Calculated properties

(100)-oriented CoGe2Ti surface (space group P4/nmm), 5.5 Å thin film; DFT-PBEsol; electronic density of states near the Fermi level (within about 0.2 eV) 0.855 states/eV per atom
CoMgRuV (space group F-43m), neutral Co vacancy, 32-atom cell, chemical potentials of the pure elements; DFT-r2SCAN; ΔE_f 2.11 eV
NbPd4 (space group I4/m); DFT-HSE06; electronic density of states near the Fermi level (within about 0.2 eV) 0.531 states/eV per atom
NpAs2 (space group P4/nmm), neutral Np vacancy, 24-atom cell, As-rich; AM05 (remark: doubtful: it includes the strain energy of another functional's geometry); ΔE_f 2.13 eV
(100)-oriented BeMgO4Zn2 surface (space group I-42m), 4.4 Å thin film; DFT-PBEsol; electron affinity χ 5.11 eV
hexagonal tungsten carbide (space group P-6m2), In-on-W substitution, substitution level 1/18; PET-OMAD-S (machine-learned potential); ΔE_sub 5.00 eV
(100)-oriented Cu2Ti surface (space group Cmcm), 3.9 Å thin film; DFT-HSE06; workfunction 4.70 eV
(110)-oriented Al4NiSc surface (space group P2_1/m), 3.8 Å thin film; AM05 (remark: doubtful: it includes the strain energy of another functional's geometry); specific surface energy 1.85 J m⁻²
CN4VW4 (space group P3m1), neutral W vacancy (site 4 of 4), 40-atom supercell; rev-vdW-DF2; electronic density of states near the Fermi level (within about 0.4 eV) 0.347 states/eV per atom
InMg8 (space group I4/mmm), neutral N interstitial defect, 27-atom supercell; HSE03; electronic density of states near the Fermi level (within about 0.4 eV) 0.369 states/eV per atom
NiRh3 (space group Pm-3m), Zn-on-Ni substitution, substitution level 1/8; DFT-HSE06; electronic density of states near the Fermi level (within about 0.4 eV) 0.709 states/eV per atom; spin polarization ratio near the Fermi energy -29.00 %; largest atomic spin magnetic moment 1.234 μB
Ca3InNa3P4 (space group P6_3mc), neutral P vacancy (4-fold site), 44-atom cell, chemical potentials of the pure elements; DFT-PBEsol; ΔE_f 2.86 eV
Bi3SbS2Te4 (space group Pm), sheet, 1 layer; rVV10; E_f -0.18 eV atom⁻¹
AgAs4GeSn2 (space group I-42m), neutral antisite Ge on the Sn sublattice, 32-atom supercell; DFT-r2SCAN; mean outward relaxation of the nearest neighbours around the defect -0.164 Å; maximum host-atom displacement Δr_max 0.165 Å
(100)-oriented Co2FeRh surface (space group I-4m2), 3.6 Å thin film; DFT-HSE06; net magnetic moment μ 2.10 μB/atom
TeSeO4 (space group Ima2); MS2; CBM effective mass 0.53 m_0
InScZr4 (space group Cmmm); optB86b-vdW (remark: doubtful: it includes the strain energy of another functional's geometry); E_f -0.17 eV atom⁻¹
ZnS (zinc sulfide) (space group P3m1); DFT-HSE06; calculated widest gap in the density of states around E_F 3.433 eV; calculated E_LUMO − E_HOMO 3.433 eV [observed: ZnS (zincblende, F-43m): band gap 3.68 eV (300 K)]
Pt3S8Sn, neutral antisite Pt on the S sublattice (site 1 of 4) in a sheet, 36-atom cell, chemical potentials of the pure elements; DFT-PBEsol; ΔE_f 2.37 eV
K2NbRuO6 (space group Fm-3m), neutral C interstitial, 30-atom cell, from the pure elements; DFT-PBEsol; ΔE_f 2.88 eV
t-hafnium oxide; DFT-PBEsol; mean atomic volume 10.9 Å3/atom [observed: HfO2 (P21/c): volume 11.53 Å³/atom (diffraction)]
MnFeCo6Ga4 (space group I4/mmm); PET-OMat-S (machine-learned potential); v_t (polycrystal) 2.974 km/s; Θ_D (elastic) 433.7 K
AgAu3Sr2 (space group Cm); r²SCAN+SOC (remark: doubtful: it includes the strain energy of another functional's geometry); E_f -0.68 eV atom⁻¹
Cd5S3Se3Zn (space group Pm); Stillinger-Weber (force field); Θ_D (elastic) 295.3 K
(110)-oriented AlMg3Zn surface (space group C2/m), 4.2 Å thin film; DFT-PBEsol; specific surface energy 0.77 J m⁻²
AlLa2Ni8Rh (space group Cmmm), neutral La vacancy, 36-atom cell, chemical potentials of the pure elements; r²SCAN+rVV10; ΔE_f 4.91 eV
BaCoSi2 (space group Pmmn); PBEsol+DMFT; highest long-lived on-site d-electron moment in the paramagnetic (PM) phase 0.092 μB; largest unscreened (instantaneous) d-shell local moment 1.329 μB; quasiparticle mass enhancement 1.163
(110)-oriented Ca5Mg4Y surface (space group P4/mmm), 5.5 Å thin film; DFT (LDA); calculated bandgap energy 0.00 eV
Pt3In7 (space group Im-3m), Ti substituting for In (4-fold site), 1 in 28; DFT-HSE06; electronic density of states near the Fermi level (within about 0.4 eV) 0.265 states/eV per atom
In3Se4 (space group C2/m); HISS; calculated bandgap energy 0.00 eV [observed: In3Se4 (phase not stated): optical gap 0.55 eV (approximate, self-doped n-type)]
(110)-oriented Ir5TaW4 surface (space group P4/mmm), 7.8 Å thin film; optB88-vdW; electronic density of states near the Fermi level (within about 0.2 eV) 0.989 states/eV per atom
Cd3S2Te (space group Cm), Cl-on-S substitution (site 4 of 4), substitution level 1/12; DFT-r2SCAN; lattice parameter a 16.11 Å; b 4.358 Å; cell length c 10.26 Å; average of the 4 shortest interatomic distances from the doping site 2.823 Å; lattice volume change on a per-atom basis 1.918 %